First-principles data

r²SCAN+rVV10 run on Al-doped Mo(110) with 0.25 ML Al substituted in the surface layer (remark: the added element's arrangement is assumed) finished: work function = 4.62 eV
r²SCAN+rVV10 on rescaled PBEsol geometries run on cobalt silicide (CoSi2), (331) slab, fluorite structure, unreconstructed, terrace ending in a whole Si-Co-Si layer, vicinal to (111), lowest-energy edge termination in PBEsol at midway chemical potentials, whose least coordinated atom is Co with 6 neighbours, stoichiometric (remark: not checked against measurements) finished: work function = 5.05 eV
PBEsol run on cubic Ni-Al compound NiAl (301) in No. 221, unreconstructed, vicinal to Al-ended (100), lowest-energy edge termination in PBEsol at midway chemical potentials, whose least coordinated atom is Al with 8 neighbours, with 0.5 fewer Al atoms per period than the crystal and its terraces would have (remark: not checked against measurements) finished: work function = 4.27 eV [experimental value: NiAl (CsCl structure (B2), Pm-3m): work function 4.81 eV ((110) face, photoemission low-energy cutoff)]
RPBE run on pseudomorphic Re monolayer on Ru(0001) (remark: the added element's arrangement is assumed) finished: work function = 5.15 eV
r²SCAN+rVV10 run on Pt-doped Cu(100) with 0.25 ML Pt substituted in the surface layer (remark: the added element's arrangement is assumed) finished: work function = 4.97 eV
optB88-vdW//rev-vdW-DF2 run on orthorhombic rhodium silicide (RhSi) in No. 62, (111) slab, outer planes as cut: Si/Rh/Si2/Rh at depths of 0.0/0.2/0.3/0.4 Å, axes: 5.6 × 3.1 × 6.4 Å (remark: not checked against measurements) finished: work function = 4.82 eV
r²SCAN+rVV10//rev-vdW-DF2 run on orthorhombic titanium silicide (TiSi) in No. 62, (110) slab, outer planes as cut: Si/Si/Ti/Ti at depths of 0.0/0.3/0.7/1.2 Å, axes: 6.5 × 3.6 × 5.0 Å (remark: not checked against measurements) finished: work function = 5.10 eV
rev-vdW-DF2 run on orthorhombic scandium silicide (ScSi) in No. 63, (100) slab, axes: 4.0 × 9.9 × 3.7 Å (remark: not checked against measurements) finished: work function = 4.12 eV
PBEsol run on cubic Ta in No. 229, (7 7 -2) surface plane, unreconstructed, vicinal to (110) (remark: not checked against measurements) finished: work function = 4.43 eV
LDA on rescaled PBEsol geometries run on nickel silicide (NiSi2), (110) slab, fluorite structure, unreconstructed, terrace ending in a whole Si-Ni-Si layer, vicinal to (111), third lowest-energy edge termination in PBEsol at midway chemical potentials, whose least coordinated atom is Si with 3 neighbours, with 1 more Si atom per period than the crystal and its terraces would have (remark: not checked against measurements) finished: work function = 5.04 eV
r²SCAN+rVV10 run on Zr(0001) (remark: the slab's magnetism may be an artefact) finished: work function = 4.06 eV
RPBE on rescaled PBEsol geometries run on cubic Al in No. 225, (7 -1 1) surface plane, unreconstructed, vicinal to (100) (remark: not checked against measurements) finished: work function = 4.16 eV
rev-vdW-DF2 run on orthorhombic platinum silicide (PtSi) in No. 62, (101) slab, outer planes as cut: Si/Si/Si/Si at depths of 0.0/0.7/1.5/2.2 Å, axes: 5.7 × 3.6 × 6.0 Å (remark: not checked against measurements) finished: work function = 5.00 eV [experimental value: PtSi (Pnma): work function 5.4 eV (approximate mid-value of reported values)]
r²SCAN+rVV10//rev-vdW-DF2 run on CuAl in C2/m, (100) surface, outer planes as cut: Al/Cu/AlCu/Cu at depths of 0.0/0.1/1.2/2.3 Å, axes: 12.1 × 4.1 × 6.9 Å (remark: not checked against measurements) finished: work function = 4.22 eV
RPBE//rev-vdW-DF2 run on Pt2Si in I4/mmm, (001) surface, outer planes as cut: Si/Pt2/Si/Pt2 at depths of 0.0/1.5/3.0/4.5 Å, axes: 4.0 × 4.0 × 6.0 Å (remark: not checked against measurements) finished: work function = 4.80 eV [experimental value: Pt2Si (I4/mmm): work function 5.6 eV]
rev-vdW-DF2 run on tetragonal Cu-Al compound CuAl2 (111) in No. 140, outer planes as cut: Cu2/Al/Al2/Al at depths of 0.0/0.2/0.8/1.4 Å, axes: 6.0 × 6.0 × 4.9 Å (remark: not checked against measurements) finished: work function = 4.52 eV
optB88-vdW//rev-vdW-DF2 run on Al3Ti in I4/mmm, (211) surface, outer planes as cut: Al/Al/Al/Ti at depths of 0.0/0.4/0.8/1.3 Å, axes: 3.8 × 3.8 × 8.6 Å (remark: not checked against measurements) finished: work function = 4.39 eV
RPBE on rescaled PBEsol geometries run on cubic Pt (557) in No. 225, unreconstructed, vicinal to (111) (remark: not checked against measurements) finished: work function = 5.47 eV [experimental value: Pt (Fm-3m): work function 5.65 eV (thermionic)]
r²SCAN+rVV10//rev-vdW-DF2 run on orthorhombic nickel silicide (Ni2Si) in No. 62, (110) slab, outer planes as cut: Si/Si/Ni/Ni at depths of 0.0/0.2/0.4/0.7 Å, axes: 5.0 × 3.7 × 7.0 Å (remark: not checked against measurements) finished: work function = 4.98 eV [experimental value: Ni2Si (Pnma): work function 4.79 eV (polycrystal)]
r²SCAN+rVV10//rev-vdW-DF2 run on cubic cobalt silicide (CoSi) in No. 198, (110) slab, outer planes as cut: Co/Co/CoSi/Si at depths of 0.0/0.2/0.9/1.5 Å (remark: not checked against measurements) finished: work function = 4.43 eV [experimental value: CoSi (P213): work function 4.87 eV (polycrystal)]
optB88-vdW//rev-vdW-DF2 run on hexagonal vanadium silicide (VSi2) in No. 180, (10-12) slab, outer planes as cut: Si2/Si/VSi/V at depths of 0.0/0.4/0.8/1.2 Å (remark: not checked against measurements) finished: work function = 4.92 eV [experimental value: VSi2 (P6222): work function 3.2 eV (298 K)]
optB88-vdW//rev-vdW-DF2 run on tetragonal Nb-Al compound NbAl3 (001) in No. 139, outer planes as cut: Al2/AlNb/Al2/AlNb at depths of 0.0/2.2/4.3/6.5 Å, axes: 3.8 × 3.8 × 8.6 Å (remark: not checked against measurements) finished: work function = 4.42 eV
r2SCAN run on tetragonal molybdenum silicide (MoSi2) in No. 139, (101) slab, C11b structure, 17.8 Å slab, relaxed in the 1×1 cell, cut between atomic planes 0.98 Å apart, with Si outermost on both sides finished: work function = 5.08 eV [experimental value: MoSi2 (I4/mmm): work function 4.73 eV]
RPBE on rescaled PBEsol geometries run on cubic Ir in No. 225, (7 -1 1) surface plane, unreconstructed, vicinal to (100) (remark: not checked against measurements) finished: work function = 5.25 eV